α-Ti in P63/mmc (+1.8% shear strain between [0001] and [11-20]) was studied in DFT (PBEsol), where its density of states within about 0.2 eV of the Fermi level equals 1.135 states/eV per atom, its mean Fermi velocity equals 2.650 10⁵ m/s, its Drude plasma energy (mean over directions) equals 3.939 eV, its resistivity times mean free path, ρλ (mean over directions) equals 11.19 10⁻¹⁶ Ω m², its energy relative to the unstrained cell equals 0.818 meV/atom and its shear stress equals 0.806 GPa. As measured, unstrained Ti (P63/mmc) has a plasma energy of 2.52 eV (Drude fit by eye to infrared optical constants). GaB2NSb2 in P3m1 (on the lattice of GaB2NAs2) was studied in DFT (PBEsol), where its density of states within about 0.2 eV of the Fermi level equals 0.122 states/eV per atom. Within LAK, rhombohedral C3GeSi6 in R3m is found to have a density of states within about 0.2 eV of the Fermi level of 0.133 states/eV per atom. Within revTPSS, trigonal CSiSn in P-3m1 (+3% strain along the [1-100] axis, no transverse cell relaxation) is found to have a density of states within about 0.2 eV of the Fermi level of 0.134 states/eV per atom. RuGe2 in C2/m was studied in optB88-vdW, where its density of states within about 0.2 eV of the Fermi level equals 0.245 states/eV per atom. tetragonal CaIr2PSi in I4mm (with the lattice vectors of CaCo2SiP) was studied in optB88-vdW, where its density of states within about 0.2 eV of the Fermi level equals 0.335 states/eV per atom. Within AM05, trigonal C3Nb2Ta3V in P3m1 (remark: doubtful) is found to have a density of states within about 0.2 eV of the Fermi level of 0.340 states/eV per atom. trigonal GaSc3Zn2 in P-3m1 (-0.8% (0001) biaxial strain) was studied in DFT (PBEsol), where its density of states within about 0.2 eV of the Fermi level equals 0.791 states/eV per atom, its energy relative to the unstrained cell equals 1.594 meV/atom and its mean in-plane stress, positive in tension equals -1.766 GPa. Within r2SCAN+SOC, MoN in R3m (on the lattice of TiN) is found to have a density of states within about 0.2 eV of the Fermi level of 0.394 states/eV per atom and a mean Fermi velocity of 5.793 10⁵ m/s. orthorhombic AuCa2Pt in Amm2 was studied in r2SCAN meta-GGA, where its density of states within about 0.2 eV of the Fermi level equals 0.339 states/eV per atom and its mean Fermi velocity equals 6.621 10⁵ m/s. Within HSE06 hybrid DFT, MnP-type NiSi (-3% strain along the [001] axis, no transverse cell relaxation) is found to have a density of states within about 0.2 eV of the Fermi level of 0.184 states/eV per atom. Within v2-sregTM, cubic AgPd2Sn in Fm-3m is found to have a density of states within about 0.2 eV of the Fermi level of 0.382 states/eV per atom and a mean Fermi velocity of 9.442 10⁵ m/s. Within DFT (PBEsol), Zr6CSb in R-3 (on the lattice of Ti6CSb) is found to have a density of states within about 0.2 eV of the Fermi level of 0.773 states/eV per atom. Within WC, tetragonal MoO2 is found to have a density of states within about 0.2 eV of the Fermi level of 0.511 states/eV per atom, a spin polarisation near the Fermi level of 36.02 % and a largest spin moment on one atom of 1.620 μB. tetragonal HfMg3Sc4 in P4/mmm was studied in HISS, where its density of states within about 0.2 eV of the Fermi level equals 0.572 states/eV per atom. tetragonal Al2TaZn in I-4m2 was studied in LDA+SOC, where its density of states within about 0.2 eV of the Fermi level equals 0.338 states/eV per atom and its mean Fermi velocity equals 5.361 10⁵ m/s.